Simulation summary

formula & symmetry & system & experimental value & theory & remark & result \\
\hline
CuPtSb & F-43m & neutral Pt vacancy, 24-atom cell & - & r²SCAN & - & density of states N(E) averaged over approximately E$_F$ ± 0.4 eV 0.470 states/eV per atom \\
MgCd$_2$S$_2$Se & No. 8 & neutral missing Cd atom (VCd) (site 4 of 4), cell size N$_{atoms}$ = 36 & - & r2SCAN+D3(BJ) & - & computed maximum gap around the Fermi energy 1.598 eV; computed energy gap between occupied and unoccupied states 1.598 eV \\
Ta$_6$Mo & - & slab cut parallel to the (10$\bar{1}$1) plane, ~8 Å thick ({653} of the parent cubic lattice), outermost Ta replaced by V & - & r²SCAN & doubtful & WF 4.03 eV \\
Au$_3$In$_4$Sb$_2$ & No. 71 & (010)-oriented surface, 4.7 Å thick film & - & r2SCAN+SOC & doubtful: it includes the strain energy of another functional's geometry & γ$_{surf}$ 0.47 J/m^2 \\
In2S3 & Pbam & - & In2S3 (I41/amd): band gap 2.12 eV (powder, optical characterisation) & HSE06+D3(BJ) & - & computed maximum gap around the Fermi energy 2.132 eV; computed energy gap between occupied and unoccupied states 2.132 eV \\
hexagonal Mn$_3$Sn & - & Ge replacing Sn (GeSn), 1 in every 6 substituted & - & r²SCAN & - & substitution energy E$_{sub}$ 0.04 eV \\
Bi$_4$V$_2$O$_{11}$ & No. 2 & W replacing vanadium (W$_{\mathrm{V}}$), 1 in every 4 substituted & - & HSE06 & - & substitution energy E$_{sub}$ 1.69 eV \\
HfSSe & No. 15 & freestanding sheet, thickness 1 layer & - & HSE06+D3 & - & avg. NN distance r$_{NN}$ 2.573 Å; thickness excluding van der Waals radii 3.171 Å; a-axis length 6.376 Å; lattice parameter b 7.358 Å \\
RhNi & No. 141 & neutral missing Rh atom (VRh), cell size N$_{atoms}$ = 36 & - & BEEF-vdW & - & density of states N(E) averaged over approximately E$_F$ ± 0.4 eV 1.746 states/eV per atom \\
Ta$_7$Ir & No. 200 & neutral Ir on the Ta site (IrTa) (12-fold site), 32-site supercell, μ_Ir at the Ir-rich limit & - & r²SCAN & - & defect formation enthalpy ΔH$_f$ -2.66 eV \\
BaMgCu$_2$ & No. 166 & (11$\bar{2}$0)-oriented surface, 6.8 Å thick film & - & HSE06 & - & computed energy band gap 0.00 eV \\
TaWMo$_2$S$_8$ & No. 6 & neutral missing Mo atom (VMo) (site 1 of 2), cell size N$_{atoms}$ = 24 & - & vdW-DF-cx & - & density of states N(E) averaged over approximately E$_F$ ± 0.4 eV 0.435 states/eV per atom \\
Sr$_2$CaPd$_3$Sb$_4$ & No. 21 & In replacing Pd (InPd) (8-fold site), 1 in every 9 substituted & - & r2SCAN-L & - & density of states N(E) averaged over approximately E$_F$ ± 0.4 eV 0.383 states/eV per atom \\
platinum & No. 139 & substitutional Lu atom (LuPt), 1 in every 36 substituted & - & PET-OMAD-S (machine-learned potential) & - & substitution energy E$_{sub}$ -3.09 eV \\
CaCo4As2 & P42/mnm & (100) surface, 14.4 Å film & - & PBEsol & - & γ$_{surf}$ 1.79 J/m^2 \\
chrome carbide & No. 63 & Mn replacing Cr (MnCr) (site 1 of 2), 1 in every 18 substituted & - & r²SCAN & - & density of states N(E) averaged over approximately E$_F$ ± 0.4 eV 0.751 states/eV per atom \\